Formula; Symmetry; Case; Theory; Remark; Result; experimental value
SrNiF6; R-3m; at 16 GPa; r2SCAN; -; lowest q = 0 optical phonon frequency ν_opt (minus sign if imaginary) -117.2 cm^-1; -
Na7O6Ta; R3; -; r2SCAN+D3(BJ)-ATM; -; formation enthalpy -1.99 eV per atom; -
NaRhSe2; P-3m1; -; r2SCAN; -; effective mass of electrons 0.31 mₑ; -
Al3La3Si2Zn; P-62m; -; r2SCAN; -; calculated E_g 0.00 eV; -
ordered WS1.25Se0.75; P3m1; at 0.5 GPa; r2SCAN+D3(BJ); without LO-TO splitting; ω_max(Γ) 437 cm^-1; -
IrVZr; Imma; -; HSE06; -; density of states within about 0.2 eV of the Fermi energy 0.505 states/eV per atom; -
YAu3B2; P6/mmm; -; r2SCAN+SOC; -; formation enthalpy 0.11 eV per atom; -
AlCuGaRu; F-43m; -; HSE03; -; V/N 13.3 Å3/atom; -
ordered InSe0.25S0.75; Cm; -0.5% biaxial strain in the (100) plane; r2SCAN+D3(BJ); -; V/N 27.2 Å3/atom; -
MoRhCu2; P4/mmm; on the lattice of TiRhCu2; SG4; -; "density of states within about 0.2 eV of the Fermi energy 1.176 states/eV per atom; average v_F 3.009 10⁵ m/s"; -
Ga3IrLa; I4mm; on the lattice of LaNiGa3; PBEsol; -; density of states within about 0.2 eV of the Fermi energy 0.545 states/eV per atom; -
Mo2SSe3; C2/m; on the lattice of Zr2SSe3; r2SCAN+rVV10; -; net magnetization 0.47 μB/atom; -
Al4As3InN2; I-4m2; -; WC; -; density of states within about 0.2 eV of the Fermi energy 0.120 states/eV per atom; -
In4LuSc3; I4/mmm; -; PBEsol; -; V/N 22.2 Å3/atom; -
CuMgSi; P4/nmm; -; LDA; -; formation enthalpy -0.19 eV per atom; -
Al2Cu3GaS6; C2/m; -; PET-OMAD-S (machine-learned potential); -; V/N 18.4 Å3/atom; -
H5Rb2Y; I4mm; -; HISS; -; calculated minimum direct band gap 4.510 eV; -
MgS4SiTl2; I-42m; -; r2SCAN0; -; calculated E_g 2.35 eV; -
RbTlPdF3Br; Pm; -; HSE06; -; calculated E_g 3.17 eV; -
CoMoNb2; P4/mmm; +3.6% uniaxial strain along [001], other dimensions held; r2SCAN; -; net magnetization 0.34 μB/atom; -
Cu3Ni; P4/mmm; -; r2SCAN+rVV10; -; V/N 11.0 Å3/atom; -
BaNOY; P4/mmm; -; PBEsol; -; "elastic modulus C44 56.96 GPa; Poisson's ratio from the Hill-averaged bulk and shear moduli 0.250; longitudinal sound speed in the polycrystalline material 5.752 km/s; transverse acoustic velocity v_T in polycrystalline form 3.319 km/s; Debye temperature Θ_D from the average sound velocity 420.5 K"; -
Y2RuAl; P4/mmm; -; OFR2; -; V/N 21.2 Å3/atom; -
ordered ZnS0.25Se0.5Te0.25; P-4m2; -; PET-OMat-S (machine-learned potential); without LO-TO splitting; ω_max(Γ) 271 cm^-1; -
ordered Ge0.5Si2.5C; Pmm2; -; r2SCAN; without LO-TO splitting; ω_max(Γ) 675 cm^-1; -
BaF4Ge; Amm2; -; PBEsol; -; "lowest q = 0 optical phonon frequency ν_opt (minus sign if imaginary) 72.60 cm^-1; orientationally averaged electronic relative permittivity ε_r,∞ 2.668; mean long-wavelength refractive index 1.633"; -
NbS2F2; P-1; at 4 GPa; HSE06+D3(BJ); -; V/N 14.8 Å3/atom; -
CdI2-type SiS2; P-3m1; -1.5% biaxial strain in the (0001) plane; MACE-MPA-0+D3(BJ) (machine-learned potential); -; V/N 17.7 Å3/atom; unstrained SiS2 (I-42d): volume = 21.34 Å³/atom (diffraction)
La4Na2OS11Ta2; P1; at 1.5 GPa; r2SCAN; -; static k value 25.6; -
Cd4SeSPo2; I-4; -; PET-MAD-S 1.6+D3(BJ) (machine-learned potential); -; V/N 31.5 Å3/atom; -
GeLuNO2; Imma; -; BEEF-vdW; -; formation enthalpy -1.69 eV per atom; -
Al6Y2Zr; P6/mmm; -; r2SCAN; -; density of states within about 0.2 eV of the Fermi energy 0.303 states/eV per atom; -